DFT results

intermetallic CoPtAl₂ (space group Fm3̄m), constrained to the CoNiAl₂ lattice
functional: r2SCAN meta-GGA
bulk modulus B: 299 GPa

yttrium iridium carbide (YIrC₂) (space group Amm2)
functional: PET-OMat-S (machine-learned potential)
bulk modulus B: 170 GPa

tungsten titanium oxide (WTiO₄) (space group Cmmm)
functional: DFT (PBEsol)
bulk modulus B: 256 GPa

MgCd₃S₂Se₂ (space group P3m1)
functional: r2SCAN meta-GGA
bulk modulus B: 55 GPa

gallium vanadium oxide (GaVO₄) (space group Cmmm)
functional: PET-MAD-S 1.6 (machine-learned potential)
bulk modulus B: 205 GPa

AuGaAl (space group F-43m)
functional: DFT (PBEsol)
bulk modulus B: 107 GPa

rhombohedral graphite (C), input structure in space group C2/m
functional: optB88-vdW
bulk modulus B: 166 GPa
measured: C (diamond, Fd-3m): bulk modulus 442 GPa (ultrasonic measurement)

Cd₂SSe (space group P3m1), constrained to the Hg₂SSe lattice
functional: DFT-LDA
bulk modulus B: 55 GPa

copper scandium gallium oxide (Cu₂ScGaO₄) (space group P3̄m1)
functional: r2SCAN meta-GGA
bulk modulus B: 159 GPa

TiNb2TaC4 (space group P2/m)
functional: MACE-MPA-0 (machine-learned potential)
bulk modulus B: 325 GPa

intermetallic Pd₂AgBi (space group Fm3̄m)
functional: DFT (PBEsol)
bulk modulus B: 133 GPa

intermetallic CoPdNi₂ (space group I4̄m2)
functional: EAM (force field)
bulk modulus B: 160 GPa